DFT results

Task: estimate the r2SCAN result for Li2MgSn [#225].
Answer: phonon-limited resistivity at 300 K 19.4 μΩ cm

Task: estimate the r2SCAN result for Cs2Cd2SnSb [#99].
Answer: phonon-limited resistivity at 300 K 57.0 μΩ cm

Q: What does PBEsol give for YCuPb [P63mc]?
A: The phonon-limited resistivity at 300 K is 23.9 μΩ cm.

Q: What does PBEsol give for HfTi3As2 [#107]?
A: The phonon-limited resistivity at 300 K is 20.0 μΩ cm.

Task: estimate the r2SCAN result for TiSiAs [P4/nmm].
Answer: phonon-limited resistivity at 300 K 22.3 μΩ cm

Task: estimate the r2SCAN result for TaGeAs [#129].
Answer: phonon-limited resistivity at 300 K 51.9 μΩ cm

Q: What does r2SCAN give for rocksalt LuBi?
A: The phonon-limited resistivity at 300 K is 25.5 μΩ cm.
As measured, it has a resistivity of 21.6 μΩ cm (single crystal, 300 K, four-probe).

Task: estimate the PBEsol result for InTaSeS [P3m1].
Answer: phonon-limited resistivity at 300 K 51.0 μΩ cm

Q: What does PBEsol give for NaGa2Al2 [I4/mmm]?
A: The phonon-limited resistivity at 300 K is 9.9 μΩ cm.

Q: What does PBEsol give for La2IrI [#164]?
A: The phonon-limited resistivity at 300 K is 67.0 μΩ cm.

Q: What does r2SCAN give for Zr2SiTe2 [#166]?
A: The phonon-limited resistivity at 300 K is 26.3 μΩ cm.

Q: What does PBEsol give for ZrGe [Pnma]?
A: The phonon-limited resistivity at 300 K is 24.0 μΩ cm.
Experiment gives it a resistivity of 61.8 μΩ cm (298 K).

Q: What does PBEsol give for LiYCu2P2 [P-3m1]?
A: The phonon-limited resistivity at 300 K is 27.8 μΩ cm.

Task: estimate the PBEsol result for LuSbTe [P4/nmm].
Answer: phonon-limited resistivity at 300 K 20.5 μΩ cm

Task: estimate the PBEsol result for RuRhAl2 [#225].
Answer: phonon-limited resistivity at 300 K 2.8 μΩ cm

Task: estimate the PBEsol result for LiSr2Pt2 [Immm].
Answer: phonon-limited resistivity at 300 K 11.3 μΩ cm